ScGaN2 (Cm); HISS (remark: without LO-TO splitting); ω_max(Γ): 747 cm⁻¹
HfRuIrAl (F-43m); GW (G0W0@HSE06); calculated minimum direct band gap: 0.853 eV
Zr2As2S (I4/mmm); rSCAN; calculated bandgap energy: 0.0 eV
CeAu2In (Fm-3m); DFT (PBEsol); mean atomic volume: 21 Å³/atom [expt.: volume = 22.28 Å³/atom (diffraction)]
rhombohedral graphite (C) (R-3m), -2.4% biaxial strain in the (0001) plane; r2SCAN+rVV10; strain energy: 43.48 meV atom⁻¹; mean biaxial stress (tension positive): -34.91 GPa
LiI (P63mc); PBEsol+D3(BJ); calculated bandgap energy: 4.5 eV [expt.: LiI (P63mc): optical gap = 6.12 eV (film, exciton spectrum)]
In2GaTeSe2 (P3m1), +1.6% uniaxial strain along [11-20]; r2SCAN+D3(BJ); ⟨ε_⊥⟩: -0.440 %
ordered Cd0.6Mg0.4Se0.2Te0.8 (R3m); DFT-LDA; average electron effective mass: 0.11 mₑ
GaB2NAs2 (P3m1), at 6 GPa; MS0; mean atomic volume: 13 Å³/atom
AuC2N3 (Cmcm); HSE06+D3; calculated bandgap energy: 3.7 eV
B1 CaTe; r2SCAN meta-GGA; static k value: 12
GeS2 (Pnnm); optB88-vdW; mean atomic volume: 23 Å³/atom [expt.: GeS2 (I-42d): volume = 22.88 Å³/atom (diffraction)]
Cs3ClBr2 (Immm); optB88-vdW; mean atomic volume: 46 Å³/atom
BF2 (P21/c); HSE06+D3; calculated minimum direct band gap: 6.837 eV
InZnRh2 (P4/mmm), same cell size and shape as Rh2ZnAl; DFT-LDA; calculated bandgap energy: 0.0 eV
LuFrO2 (P63/mmc); DFT (PBEsol); average electron effective mass: 0.38 mₑ
ordered Ge0.625Si0.375 (R3m); PET-OMAD-S (machine-learned potential) (remark: without LO-TO splitting); ω_max(Γ): 396 cm⁻¹
AlAgZr2 (P4/mmm), +1.5% uniaxial strain parallel to [110]; EAM (force field); lowest Γ-point phonon frequency excluding acoustic modes (imaginary reported as negative): 77.28 cm⁻¹
ScZrZnCd (I4/mmm); r2SCAN+SOC; DOS near E_F (about ±0.2 eV): 0.870 states/eV per atom
Sn2CuNiCo (P3m1); r2SCAN+rVV10; DOS near E_F (about ±0.2 eV): 0.541 states/eV per atom
Hf3S2Se2Te2 (P3m1); HSE06+D3(BJ); bulk modulus B_0: 40 GPa
ordered In0.5Ga0.5S (R3m), +1% uniaxial strain parallel to [0001]; DFT-LDA; calculated minimum direct band gap: 0.974 eV
layered hexagonal MoMgN2, +3% (10-10) biaxial strain; r2SCAN meta-GGA; calculated minimum direct band gap: 1.664 eV
InAuS2 (Pmn21); HSE06 hybrid DFT; calculated bandgap energy: 0.0 eV
Pb4MgSe5 (C2/m); SevenNet-l3i5 (machine-learned potential) (remark: without LO-TO splitting); ω_max(Γ): 180 cm⁻¹
Cd2Hg2SeTe3 (P3m1); DFT (PBEsol); second-order elastic constant C44: 11.21 GPa; Poisson's ratio (Hill): 0.359; longitudinal wave velocity of the polycrystalline aggregate: 2.974 km s⁻¹; aggregate shear-wave velocity V_S: 1.393 km s⁻¹; θ_D from elastic constants: 145.7 K
ordered Hg0.25Mg0.75Te (Amm2), -1% uniaxial strain parallel to [001]; DFT-LDA; mean atomic volume: 33 Å³/atom
Au3Li3H4F2 (Cm); DFT (PBEsol) (remark: doubtful); static k value: 16
SrPdRuGe2 (F222); HSE06 hybrid DFT; calculated bandgap energy: 0.0 eV
BaPdGe2 (R-3m); DFT (PBEsol); DOS near E_F (about ±0.2 eV): 0.358 states/eV per atom; average Fermi velocity: 5.685 10⁵ m/s; Voigt–Reuss–Hill shear modulus: 25.40 GPa; VRH-averaged elastic modulus E: 67.83 GPa; second-order elastic constant C11: 125.0 GPa; second-order elastic constant C12: 66.31 GPa
CdRb2GeSe4 (I-42m); r2SCAN+D3(BJ); lowest Γ-point phonon frequency excluding acoustic modes (imaginary reported as negative): 55.41 cm⁻¹; average high-frequency dielectric constant: 4.973; long-wavelength refractive index n_∞ averaged over polarisation directions: 2.230; extraordinary minus ordinary refractive index: 0.302
KFrF2 (R-3m); DFT (PBEsol); mean atomic volume: 23 Å³/atom